First-principles data

Zr2SnPtSe8, free-standing 2D crystal, at the lattice parameters of Zr2SnPtS8 by hybrid DFT (HSE06) → electron affinity 4.91 eV
β-manganese monoboride by DFT (PBEsol) → enthalpy of formation -0.52 eV atom⁻¹ [experimental value: formation enthalpy -75.3 kJ/mol, or -0.39 eV/atom (298 K)]
ZrHfO4 (I-4m2) by DFT (PBEsol) → me* 0.63 m0
thorium orthogermanate (ThGeO4) (I41/a) by r2SCAN+D3(BJ) (remark: doubtful) → hole effective mass (harmonic mean over directions) 1.661 m0
L10 NiFe (P4/mmm), under biaxial strain of -1.2% in the (001) plane by DFT-LDA → total magnetic moment per atom 1.49 μB/atom [experimental value: unstrained NiFe (alloy, Fm-3m): saturation moment per atom 1.64 μB (magnetic induction)]
Ba2SbI (P3m1) by DFT (PBEsol) → elastic modulus C11 29.92 GPa, elastic modulus C12 13.14 GPa, elastic modulus C13 15.52 GPa, elastic modulus C33 37.99 GPa, elastic modulus C44 -1.60 GPa
In2PAs (P3m1), P3m1 ordering, 12% unlike pairs by PET-OMat-S (machine-learned potential) → volume 28.0 Å^3/atom
CoPtCu (I4mm) by PET-OMat-S (machine-learned potential) → volume 13.0 Å^3/atom
NaAgO2 (C2/m), +4.5% shear strain between [010] and [100] by WC → calculated minimum direct energy gap 1.089 eV
Pb3ZnTe4 (Cmmm) by PET-MAD-S 1.6 (machine-learned potential) → GH 19.25 GPa, VRH Young's modulus 49.97 GPa, Voigt-Reuss-Hill Poisson ratio ν_VRH 0.298, longitudinal sound velocity vl (polycrystalline) 2.942 km s⁻¹, speed of sound (shear waves, polycrystal) 1.578 km s⁻¹, Debye temperature ΘD from the average sound velocity 165.0 K
Y6ScInN8 (C2/m), +1.5% strain applied along the [100] axis by DFT (r2SCAN) → distance from Y to its farthest first-shell neighbor 2.458 Å, average transverse strain -0.283 %
silicon(IV) oxide (SiO2) (C2) by DFT (PBE) → length of lattice vector a 7.664 Å, unit cell dimension b 12.06 Å, cell parameter along the c axis 4.960 Å, volumetric mass density 1.903 g cm⁻³, mean nearest-neighbor separation 1.628 Å, conventional-cell β 113.8 deg [experimental value: SiO2 (tridymite, orthorhombic): density 2.27 g/cm³]
GeSiO4 (Pmmm) by DFT (PBEsol) → length of lattice vector a 2.779 Å, unit cell dimension b 6.088 Å, cell parameter along the c axis 6.103 Å, volumetric mass density 5.299 g cm⁻³, mean nearest-neighbor separation 1.814 Å
Hf2S2SeTe (Pm) by PBE+D3(BJ) → average of the 6 shortest interatomic distances from the Hf site 2.673 Å
Mo4Se7S, free-standing 2D crystal, under an in-plane biaxial strain of +1% by PW91 (remark: doubtful) → ionisation energy 5.38 eV
KSr2AsBr2 (P-6m2), at the lattice parameters of KSr2AsI2 by hybrid DFT (HSE06) → calculated minimum direct energy gap 0.910 eV
CoNiGeSi (P21), +1% strain applied along the [010] axis by PET-MAD-S 1.6 (machine-learned potential) → elastic strain energy 0.505 meV atom⁻¹, uniaxial stress (tension positive) 1.438 GPa
Si2GeO6 (C2), under biaxial strain of -0.8% in the (010) plane by HSE06@PBE → calculated minimum direct energy gap 6.709 eV
Pd3PtNi8 (C2/m) by EAM (force field) → volume 12.2 Å^3/atom
2H-tungsten(IV) sulfide (P63/mmc) by DFT-LDA → elastic modulus C33 66.32 GPa, elastic modulus C44 27.63 GPa, Voigt-Reuss-Hill Poisson ratio ν_VRH 0.188
Pb2CGe (Pmn21) by PBE+D3 → DOS near EF (about ±0.2 eV) 0.139 states/eV per atom
Zn3Bi2 (Pn-3m), P = 3 GPa by PW91 → volume 26.3 Å^3/atom
BaSrRuO4 (I4mm), under biaxial strain of -1.5% in the (001) plane by DFT (PBEsol) → length of lattice vector a 3.827 Å, cell parameter along the c axis 13.20 Å, volumetric mass density 6.698 g cm⁻³, mean nearest-neighbor separation 2.152 Å, shortest Sr–neighbor distance in the first coordination shell 2.585 Å, distance from Sr to its farthest first-shell neighbor 2.711 Å
anatase-type tin(IV) oxide (I41/amd) by DFT (PBE) → lowest optical phonon frequency at Γ (imaginary shown as negative) 141.6 cm^-1, direction-averaged optical dielectric constant 4.302, zero-frequency electronic refractive index (directional average) 2.074 [experimental value: SnO2 (P42/mnm): electronic permittivity 4.05 (average over crystal directions), refractive index 2 (mean index)]
CrAsS4, free-standing 2D crystal, under an in-plane biaxial strain of +2.25% by HSEsol (remark: not the ground state) → total magnetic moment per atom 0.50 μB/atom
lithium niobate-type zinc metagermanate by DFT (PBEsol) → hole effective mass (harmonic mean over directions) 2.474 m0
elpasolite (dipotassium sodium aluminum hexafluoride), under biaxial strain of -0.75% in the (111) plane by DFT (PBE) (remark: without LO-TO splitting) → highest Γ-point phonon frequency 556 cm^-1 [experimental value: unstrained K2NaAlF6 (Fm-3m): highest zone-centre phonon 590 cm⁻¹ (infrared band)]
BiGaSe2Te (R3m) by vdW-DF-C09 (remark: doubtful: it includes the strain energy of another functional's geometry) → enthalpy of formation -0.34 eV atom⁻¹
SrMnBi2 (P4/nmm) by hybrid DFT (HSE06) → calculated band gap 0.00 eV
β-tin-type indium monoantimonide (I-4m2) by DFT (r2SCAN) → DOS near EF (about ±0.2 eV) 0.389 states/eV per atom, ⟨vF⟩ 12.43 10⁵ m/s
potassium metaniobate (KNbO3) (Pm-3m), under biaxial strain of +0.75% in the (001) plane by GW (G₀W₀@PBEsol) → calculated band gap 2.54 eV
B4N3P (P-6m2) by PBE+D3(BJ) → volume 10.6 Å^3/atom